Calculated properties

Formula	Symmetry	System	Functional	Remark	Result	observed
Mo2SiO8	C2	-	DFT-HSE06	-	theoretical lowest direct bandgap 3.12 eV	-
Hf31C16N16	R3m	wavelength: 633, thickness: 10	DFT-r2SCAN	-	minimum ħω_p over polarizations 4.88 eV; second-highest principal plasma energy divided by the highest 1; spectral width of the transparent region above the lowest plasmon frequency 0.00 eV; reflectance R at λ = 633 nm 22 %; plasmonic FOM (−Re ε/Im ε) at 633 nm 0.00; lightness L* 57	-
PrBiO3	R3c	-	a thermal average over PBEsol's bands (fitted to HSE06's)	-	m*_cond (electrons, HSE06 bands) 1.125 m0	-
Ir2Cu3	R-3m	-	DFT-PBEsol	-	density 15.03 g/cm³; E_compound − E_competing phases 72 meV per atom; density of states at the Fermi energy 0.61 per eV per atom	-
Mg3CdO4	Pmn2_1	-	r2SCAN with the gap of HSE06, with independent particles	-	film extinction coefficient at 248 nm 0.29; refractive index n of the film at 248 nm 1.96	-
Be5Te4S	I-4	-	DFT-r2SCAN	-	shear modulus 47 GPa; modulus of elasticity in tension 113 GPa	-
ScZr3C4	Pm-3m	-	DFT-r2SCAN	-	ΔEf -0.85 eV/atom	-
ErScNb2Ru4	P4/mmm	-	DFT-r2SCAN	-	atomic volume 16.4 Å³ per atom	-
Zr6CBr12	R-3	-	DFT-r2SCAN	-	bulk modulus K 21 GPa	-
MoTc2Si	P4/mmm	(110) surface	DFT-PBEsol	-	vacuum work function 4.72 eV	-
WSe2	P6_3/mmc	-	DFT-r2SCAN	-	r2SCAN electron-phonon coupling constant λ at a doping of 0.1 holes per atom 0.75; logarithmic average phonon frequency ω_log at 0.1 holes per atom in r2SCAN 11.4 meV; anisotropic Tc at a doping of 0.1 holes per atom (r2SCAN) 6.8 K; SC transition temperature (r2SCAN, hole-doped, 0.1 h⁺/atom) 5.2 K	-
Ag3Cd3In	Ama2	(010)-oriented surface	DFT-PBEsol	-	surface energy per unit area 0.68 J m-2	-
BaNiC2	P4_1	temperature: 600, bands: hse06, carriers: holes, doping: 19	strained cells' levels (r2SCAN, without spin-orbit coupling)	-	hole deformation potential Ξh 1.5 eV	-
Ag2MgSnTe4	I-42m	-	DFT-HSE06	-	theoretical bandgap 0.82 eV	-
ScSiTe3	R-3	temperature: 300	r2SCAN+rVV10	-	c-axis phonon thermal conductivity κph at T = 300 K (Boltzmann transport equation, r²SCAN meta-GGA) 1.12 W m-1 K-1	-
FeSe2	Pa-3	temperature: 300	Boltzmann equation in r2SCAN	-	directionally averaged lattice contribution to the thermal conductivity at 300 K (DFT, r2SCAN) 19.6 W m-1 K-1; minimum principal component of κph(300 K) from the BTE at the r²SCAN level 19.60 W m-1 K-1; r2SCAN Boltzmann-transport lattice thermal conductivity anisotropy (highest/lowest direction) at 300 K 1.00; average phonon linewidth-to-frequency ratio at 300 K from the Boltzmann transport equation with r2SCAN 0.20 %; proportion of κL due to wave-like phonon tunnelling at 300 K (Boltzmann equation, r2SCAN) 2.00 %	FeSe2 (Pnnm): thermal conductivity 7.96 W/(m K) (polycrystal, 99.7% dense, 300 K, less the electrons' part, laser flash)
La2LuTh4N7	P1	-	DFT-r2SCAN	-	spectral width of the transparent region above the lowest plasmon frequency 0.34 eV; energy width of the hyperbolic regime 0.00 eV; C* (CIE L*C*h) 36; lightness L* 37; CIE a* 33; CIE b* -15	-
PbHfO3	R3c	-	DFT-r2SCAN	without LO-TO splitting	ω_max(Γ) 807 cm-1	-
Zn11Pb	I41/amd	(100) surface	DFT-r2SCAN	perhaps lowered by a distortion	surface energy per unit area 0.76 J m-2	-
InF3	R-3c	-	DFT-r2SCAN	-	ΔEf -2.81 eV/atom	formation enthalpy -1189 kJ/mol
V2CO	R-3m	-	DFT-r2SCAN	-	shear modulus 126 GPa; modulus of elasticity in tension 323 GPa	-
BeZn8As6	Cmm2	-	DFT-HSE06	-	largest eigenvalue of the κl tensor at 300 K (HSE06 + BTE) 1.97 W m-1 K-1	-
Hf3SnO8	P2	-	DFT-r2SCAN	-	largest eigenvalue of κ_lat (r2SCAN, phonon BTE, T = 300 K) 13.13 W m-1 K-1	-
CaCoTi2O6	P42/nmc	-	r2SCAN+U	the magnetic order is undecided	net magnetization 0.00 μB per atom	-
Ca2Y6SbSe7	Fm-3m	(100)-oriented surface	DFT-r2SCAN	-	surface energy per unit area 0.55 J m-2	-
Ba2SrC4N2	P2_1/c	temperature: 900, bands: hse06, carriers: electrons, doping: 19	r2SCAN's bands fitted to HSE06's (with spin-orbit coupling)	-	electronic band gap used (HSE06 hybrid functional, spin-orbit effects included) 2.98 eV	-
rutile OsO2	-	(210)-oriented surface	DFT-r2SCAN	-	surface energy per unit area 1.71 J m-2	-
Li5AuTa2Te8	P-42m	-	DFT-r2SCAN	-	net magnetization 0.00 μB per atom	-
MgAu4Zn3	P4/mmm	-	DFT-r2SCAN	-	rms group velocity of electrons at the Fermi energy 14.09 10⁵ m/s	-
Ge2SiN4	P21/m	-	DFT-HSE06	-	theoretical bandgap 4.43 eV	-
dolomite-type BaSn(BO3)2	-	-	Boltzmann equation in the hybrid HSE06	-	relative coherence contribution to the lattice thermal conductivity at 300 K (BTE, HSE06) 5.17 %; ratio of the largest to the smallest principal lattice thermal conductivity at 300 K calculated with the HSE06 hybrid functional 2; HSE06 lattice thermal conductivity along the least conductive direction at 300 K 2.77 W m-1 K-1; HSE06 average phonon linewidth-to-frequency ratio at 300 K 2.1 %; average lattice thermal conductivity at 300 K from the Boltzmann transport equation (HSE06) 4.61 W m-1 K-1	thermal conductivity 5.4 W/(m K) (commercial low-temperature co-fired ceramic)
Ir8Pt8BeSi7	F-43m	-	DFT-r2SCAN	-	pressure coefficient dν/dP of the highest optical mode at Γ 3.85 cm⁻¹ per GPa; Grüneisen parameter γ of the highest Γ-point mode 2.11; pressure coefficient of the highest-frequency Raman mode 3.85 cm⁻¹ per GPa; γ_min for Γ-point modes with ω > 50 cm⁻¹ 1.13; bulk modulus K under hydrostatic loading 253 GPa; frequency of the highest optical mode at q = 0 neglecting LO–TO splitting 463 cm-1	-